{"formula": "SnSi2", "sg": "P-3m1", "case": "(11-20) surface, 8.3 Å film, hydrogen-capped", "xc": "DFT (LDA)", "ionization energy [eV]": 4.85}
{"formula": "Al₂InGaP₃As", "sg": "#8", "case": "Cd on the Al site (Cd_Al) (next to 2 As and 2 P), 1/12 substitution", "xc": "DFT-PBE", "unit cell dimension a [Å]": 13.41, "unit-cell parameter b [Å]": 4.001, "c-axis length [Å]": 6.960, "mean dopant–neighbour distance over the 4 closest atoms [Å]": 2.563, "relative change in volume per atom [%]": 0.818}
{"formula": "wurtzite zinc sulfide", "sg": "#186", "case": "(112̄0) facet, film thickness 7.6 Å", "xc": "PBE+D3", "remark": "doubtful: it includes the strain energy of another functional's geometry", "surface formation energy [J/m2]": 0.73}
{"formula": "Cs₂NaAsO₄", "sg": "#11", "case": "neutral missing Na atom (v_Na), supercell size: 32 atoms, reference: pure elements", "xc": "DFT-PBEsol", "E_form [eV]": 4.20}
{"formula": "IGZO", "sg": "#160", "case": "(112̄0) facet, film thickness 5.0 Å", "xc": "DFT-PBEsol", "ionization energy [eV]": 5.86}
{"formula": "zinc-blende AlP", "sg": "F-43m", "xc": "DFT-PBEsol", "theoretical bandgap energy [eV]": 1.50, "expt.": "band gap 2.45 eV (300 K, indirect absorption edge)"}
{"formula": "HfVSi₄", "sg": "#38", "xc": "DFT-PBE", "cell volume per atom [Å³ per atom]": 14.8}
{"formula": "ScAlN₂", "sg": "#156", "case": "O on the N site (O_N) (site 2 of 6), 1/18 substitution", "xc": "DFT (r2SCAN)", "net magnetic moment of the simulation cell (spin only) [μ_B]": 0.975, "largest local magnetic moment (spin contribution) [μ_B]": 0.083}